Calculated properties

We ran DFT (PBEsol) on the palladium nickel germanide PdNiGe2 (Pmn2_1) (under biaxial strain of +3.6% in the (001) plane) and found that its electronic DOS in a window of about ±0.2 eV centered on the Fermi energy is 0.306 states/eV per atom, its ΔE vs. the undeformed cell is 20.14 meV per atom and its ⟨σ_∥⟩ (tension positive) is 5.506 GPa.

When Mo3S6Se2W (Cm) (under 3 GPa) is calculated with TASK (remark: doubtful), the electron band mass is 0.56 mₑ.

We ran DFT (PBE) on Au2In2SnSb (Pmm2) and found that its volume is 26.0 Å³/atom.

We ran PBE+U on the cesium copper iron oxide Cs2Cu3FeO4 (Ibam) and found that its highest spin moment of any atom is 4.060 Bohr magnetons.

When ordered GaP0.75As0.25 (Pm) is calculated with PET-MAD-S 1.6+D3(BJ) (machine-learned potential), the heat of formation is -0.48 eV/atom.

When Ga4InP2Sb3 (R3m) is calculated with PET-OMat-S (machine-learned potential), the heat of formation is -0.18 eV/atom.

We ran DFT (PBEsol) on the titanium oxide TiO2 (Pnma) (+0.75% shear, axes [100] and [010]) and found that its ε_s is 13.1. When unstrained TiO2 (rutile, P42/mnm) is measured, the static permittivity is 100 (static).

We ran PBEsol+D3(BJ) on the gallium arsenide GaAs (under biaxial strain of -0.75% in the (110) plane) and found that its ΔE vs. the undeformed cell is 1.430 meV per atom and its ⟨σ_∥⟩ (tension positive) is -1.107 GPa.

We ran DFT (PBE) on Hf2Zr3O10 (I4/mmm) (+2.25% biaxial strain in the (001) plane, other dimensions held) and found that its directionally averaged hole effective mass (harmonic mean) is 0.714 mₑ, its ΔE vs. the undeformed cell is 20.30 meV per atom and its ⟨σ_∥⟩ (tension positive) is 12.89 GPa.

We ran DFT (PBEsol) on Al3AsGa2P4 (R3m) (keeping the In2Al3P4As lattice) and found that its computed energy gap is 1.06 eV.

When the copper indium gallium oxide Cu2InGaO4 (P-3m1) (under biaxial strain of +2.4% in the (0001) plane) is calculated with r2SCAN meta-GGA, the computed energy gap is 0.73 eV.

When rock-salt ClCs (Fm-3m) (under biaxial strain of +2% in the (001) plane) is calculated with DFT (PBEsol), the volume is 42.5 Å³/atom. As measured, unstrained ClCs (Fm-3m) has a volume of 43.24 Å³/atom (diffraction).